Task: estimate the r2SCAN result for Zr$_{4}$N$_{2}$O$_{5}$ in I4cm (-2% (110) biaxial strain).
Answer: atomic volume 11.7 Å³/atom

Experimentally, Ta2C (P-3m1) has a volume of 13.77 Å³/atom (293 K, diffraction).
Q: What does HSE06 give for anti-CdI2-type Ta$_{2}$C?
A: The atomic volume is 13.7 Å³/atom.